compound  space group  system  method  remark  formation enthalpy [eV atom⁻¹]  experimental value
BiCuOSe  No. 129  -  DFT (LDA)  doubtful: it includes the strain energy of another functional's geometry  -0.8  -
AlAsGaInSb2  No. 21  -  DFT (r2SCAN)  -  0.1  -
ordered W0.5Mo0.5S2  No. 8  -  PET-OMAD-S+D3(BJ) (machine-learned potential)  -  -1.1  -
Al5CuMoW  No. 123  -  DFT-PBEsol  -  -0.2  -
AlAsGaSb  No. 156  -  WC  doubtful: it includes the strain energy of another functional's geometry  -0.2  -
In2Al2P3Sb  Amm2  -  PET-OMAD-S (machine-learned potential)  -  -0.3  -
LaLuTe6  No. 38  two-dimensional crystal, 1 layer thick  PBE+D3(BJ)  -  -0.9  -
Fe2NiPt  No. 47  -  SevenNet-l3i5 (machine-learned potential)  doubtful: it relaxed to a cell whose proportions differ from the given one's by over 8%  -0.2  -
Al5Cu2Nb2Rh5  No. 99  -  optB88-vdW  doubtful: it includes the strain energy of another functional's geometry  -0.7  -
GdGa3O6  R3  -  MACE-MPA-0+D3(BJ) (machine-learned potential)  -  -2.4  -
In3Ni2  No. 164  -  DFT-PBEsol  -  -0.2  formation enthalpy = -104 kJ/mol (at 298 K)
corundum-type Ga2O3  -  -  DFT-PBEsol  -  -1.9  Ga2O3 (monoclinic, C2/m): formation enthalpy = -1089.1 kJ/mol (298 K)
O2Ti  No. 180  -  DFT-PBEsol  -  -3.0  O2Ti (phase not stated): formation enthalpy = -944.7 kJ/mol (298 K)
ordered Al1.5In4.5S7  No. 6  -  PET-OMat-S (machine-learned potential)  -  -0.6  -
GeS3Sc2Se  No. 44  -  DFT-PBEsol  -  -1.4  -
ordered Mg0.5Cd0.5S  No. 160  -  DFT (r2SCAN)  -  -1.2  -